First-principles data

Au<sub>4</sub>Tl<sub>2</sub>Se<sub>3</sub> (Pmmn) was studied in HSE06 hybrid DFT, where its calculated bandgap equals 1.5 eV.
Cs2CoSe2 (Ibam) was studied in r²SCAN+rVV10, where its net magnetic moment μ equals 0.0 μB per atom.
Within r²SCAN+rVV10, PtPd<sub>2</sub>Cu<sub>3</sub>Tl<sub>2</sub>O<sub>8</sub> (C2/c) is found to have a calculated bandgap of 0.2 eV.
Within r2SCAN meta-GGA, TiCu4Be (Cmc21) is found to have an E<sub>form</sub> of -0.1 eV/atom.
Within DFT (PBE), Be(HCO<sub>2</sub>)<sub>2</sub> (I-42d) is found to have an E<sub>form</sub> of -1.3 eV/atom.
Within HSE06 hybrid DFT, V<sub>3</sub>Li<sub>2</sub>O<sub>7</sub> (P1) is found to have a calculated smallest direct band-gap energy E<sub>g</sub>,dir of 2.83 eV and a mass per unit volume of 3.74 g/cm³.
Mn<sub>5</sub>Ge<sub>3</sub>N<sub>8</sub> (P222<sub>1</sub>) was studied in r2SCAN meta-GGA, where its mass per unit volume equals 5.42 g/cm³, its energy above the lowest-energy combination of other phases equals 43 meV/atom, its E<sub>coh</sub> equals 4.54 eV/atom and its N(E<sub>F</sub>) equals 0.12 per eV per atom.
Within r²SCAN+rVV10, GdCsGeS<sub>4</sub> (P2<sub>1</sub>) is found to have a net magnetic moment μ of 0.0 μB per atom.
Within r2SCAN meta-GGA, Ga<sub>2</sub>InLa<sub>2</sub> (P4/mbm) is found to have a mass per unit volume of 6.67 g/cm³, an energy above the lowest-energy combination of other phases of 34 meV/atom, an E<sub>coh</sub> of 3.90 eV/atom and a N(E<sub>F</sub>) of 0.70 per eV per atom.
Within r2SCAN meta-GGA, AuMgRbSe<sub>2</sub> (Cmme) is found to have an average volume per atom of 29 Å³ per atom.
AgCsF<sub>3</sub> (Pm-3m) was studied in r²SCAN+rVV10, where its E<sub>form</sub> equals -2.1 eV/atom.
WZ AlAs was studied in r2SCAN meta-GGA, where its average volume per atom equals 23 Å³ per atom. Experimentally, AlAs (F-43m) has a volume of 22.67 Å³/atom (diffraction).
Within DFT (PBE), Mg2SiS4 (I-4) is found to have an average volume per atom of 23 Å³ per atom.
Y<sub>2</sub>Te<sub>3</sub> (Pnma) was studied in r²SCAN+rVV10, where its E<sub>form</sub> equals -1.7 eV/atom.
Within r2SCAN meta-GGA, Sm-type Li is found to have an average volume per atom of 21 Å³ per atom. In experiments on it, the volume is 21.06 Å³/atom (20 K, diffraction).
Within r²SCAN+rVV10, NbAuTl<sub>2</sub>O<sub>4</sub> (Amm2) is found to have a net magnetic moment μ of 0.0 μB per atom.
Within r2SCAN meta-GGA, LiGaSiTe4 (I-4) is found to have a net magnetic moment μ of 0.0 μB per atom.
Within r²SCAN+U, V<sub>2</sub>MnRb<sub>2</sub>O<sub>7</sub> (C2/m) is found to have a smaller of the donor d-orbital contribution to the VBM and the acceptor d-orbital contribution to the CBM of 54 %.
Within r2SCAN meta-GGA, In2S3 (R-3c) is found to have an average volume per atom of 22 Å³ per atom. In experiments on it, the volume is 21.83 Å³/atom (diffraction).
Li<sub>5</sub>Cu<sub>2</sub>O<sub>13</sub> (P1) was studied in DFT (PBE), where its E<sub>form</sub> equals -0.8 eV/atom.
Within r2SCAN meta-GGA, PaOsB4 (Cmmm) is found to have a mass per unit volume of 12.34 g/cm³, an E<sub>coh</sub> of 7.15 eV/atom and a N(E<sub>F</sub>) of 0.35 per eV per atom.
HgCs<sub>2</sub>O<sub>2</sub> (I4/mmm) was studied in r²SCAN+rVV10, where its E<sub>form</sub> equals -1.2 eV/atom.
Within r2SCAN meta-GGA, TaMgLi<sub>3</sub>O<sub>5</sub> (P-1) is found to have an E<sub>form</sub> of -2.7 eV/atom.
Within r²SCANh, SrCdBiH (R-3m) is found to have a calculated smallest direct band-gap energy E<sub>g</sub>,dir of 0.93 eV and a mass per unit volume of 6.22 g/cm³.
Within r2SCAN meta-GGA, Tc<sub>2</sub>Ca (P6<sub>3</sub>/mmc) is found to have a shear elastic modulus of 22 GPa and a modulus of elasticity of 64 GPa.
MoO<sub>3</sub> (P1) was studied in r²SCAN+rVV10, where its E<sub>form</sub> equals -2.1 eV/atom. Measurements on MoO3 (phase not stated) find a formation enthalpy of -745.6 kJ/mol (298 K, nonstoichiometric compound).
Co<sub>2</sub>Ag<sub>3</sub>F<sub>7</sub> (P1) was studied in r²SCAN+U, where its E<sub>form</sub> equals -1.8 eV/atom.
PtSnTe (P213) was studied in HSE06 hybrid DFT, where its calculated bandgap equals 0.2 eV.
Within r2SCAN meta-GGA, Fe<sub>8</sub>Mn<sub>2</sub>C (Cmmm) is found to have a net magnetic moment μ of 2.4 μB per atom.
Within r2SCAN meta-GGA, Ti<sub>4</sub>K<sub>3</sub>F<sub>18</sub> (R3) (remark: the magnetic order is undecided) is found to have a net magnetic moment μ of 0.0 μB per atom.
Within r²SCAN+U, SrCoTe<sub>2</sub>O<sub>6</sub> (P2<sub>1</sub>/c) is found to have a net magnetic moment μ of 0.0 μB per atom.
ZnLiBO<sub>3</sub> (Cc) was studied in r2SCAN meta-GGA, where its mass per unit volume equals 3.60 g/cm³, its energy above the lowest-energy combination of other phases equals -1 meV/atom and its E<sub>coh</sub> equals 5.22 eV/atom.